Computed values

compound & space group & system & theory & remark & mean atomic volume [Å3/atom] & experiment \\
\hline
C₁₄H₈Se₂ & P2₁/c & biaxially strained by +2% in the (100) plane & PET-OMAD-S+D3(BJ) (machine-learned potential) & - & 11.3 & unstrained C14H8Se2 (P21/c): volume 12.07 Å³/atom (298 K, diffraction) \\
C₁₂H₁₂Br₂Cl₂CuN₂ & P1̄ & biaxially strained by +1.5% in the (001) plane & rVV10 & - & 12.1 & unstrained C12H12Br2Cl2CuN2 (P-1): volume 12.40 Å³/atom (111 K, diffraction) \\
monoclinic BiBaO₃ & C2/m & biaxially strained by -1.5% in the (001) plane & DFT-PBEsol & - & 16.1 & unstrained BiBaO3 (C2/m): volume 16.51 Å³/atom (diffraction) \\
ordered Sc₂In₀.₅Ga₀.₅C & R3̄m & - & DFT-PBEsol & - & 17.3 & - \\
ordered Ir₂Mg₀.₅Zn₀.₅Hf & I4/mmm & - & DFT (r2SCAN) & - & 15.6 & - \\
tetragonal TiBaO₃ & P4mm & -2.4% [110] uniaxial strain & vdW-DF-C09 & - & 12.6 & unstrained TiBaO3 (P4mm): volume 12.86 Å³/atom (diffraction) \\
Ni₄Co₅WMo₂ & Pmm2 & at a pressure of 6 GPa & DFT-PBEsol & - & 11.1 & - \\
Bi-IV & - & -3% [010] uniaxial strain & HSEsol & - & 30.2 & unstrained Bi (R-3m): volume 34.99 Å³/atom (4 K, diffraction) \\
Al₃Cr₄Hf & P4/mmm & - & DFT (r2SCAN) & - & 14.9 & - \\
AlNi₄Y₂Si₃ & P4̄m2 & biaxially strained by -1.6% in the (001) plane & DFT-PBEsol & - & 14.5 & - \\
CoCuAl & P3m1 & - & DFT-PBEsol & - & 12.3 & - \\
Pt₂TiS₂Se₄ & Cm & - & rev-vdW-DF2 & - & 20.6 & - \\
BiSnCu₂ & P3m1 & - & PET-OMat-S (machine-learned potential) & - & 20.6 & - \\
HgAg₂SiS₄ & Pmn2₁ & - & hybrid DFT (HSE06) & - & 22.6 & - \\
BiSc₂S & R3̄m & - & hybrid DFT (HSE06) & - & 21.7 & - \\
Ag2Pd3Sn & C2/m & - & DFT-PBEsol & - & 16.0 & - \\
C₂F₃N & P2₁/c & at a pressure of 1.5 GPa & rVV10 & - & 12.7 & - \\
Rh3Co2 & Cmmm & - & hybrid DFT (HSE06) & doubtful & 13.2 & - \\
Mg₇Se₅Te₂ & R3m & +1% [112̄0] uniaxial strain & DFT-PBEsol & - & 28.2 & - \\
CuCaOS & P4/nmm & - & DFT-PBEsol & - & 17.6 & - \\
GaZnAgIr & F4̄3m & - & DFT (r2SCAN) & - & 14.7 & - \\
Mo₄Ti & C2/m & - & DFT-PBEsol & - & 15.3 & - \\
HfV4Mo & Cmmm & - & DFT (r2SCAN) & - & 15.1 & - \\
Sn₃In₂Ag₃ & R3̄m & - & r2SCAN+rVV10 & - & 22.7 & - \\
Tl₅Ir₂Ba & Immm & - & DFT (r2SCAN) & - & 26.2 & - \\
1T-NbTe2 & P-3m1 & -1.6% uniaxial strain along [11-20] & rVV10 & - & 27.9 & unstrained NbTe2 (C2/m): volume 26.20 Å³/atom (diffraction) \\
BiY₂O₂ & I4/mmm & +3.6% [100] uniaxial strain & DFT-PBEsol & - & 19.9 & - \\
FeRu₂Ti₃ & P4/mmm & at a pressure of 6 GPa & DFT (r2SCAN) & - & 13.6 & - \\
chalcopyrite GaCuS₂ & I4̄2d & - & DFT-PBEsol & - & 18.3 & volume 18.72 Å³/atom (diffraction) \\
CrNb₅N₆ & C2/m & - & DFT-PBEsol & not the ground state & 10.2 & - \\
Sn₄Au₃Ba₂As & P4̄m2 & - & HISS & - & 26.4 & - \\
Ni₃Ti₅ & P4/mmm & - & EAM (force field) & - & 15.1 & - \\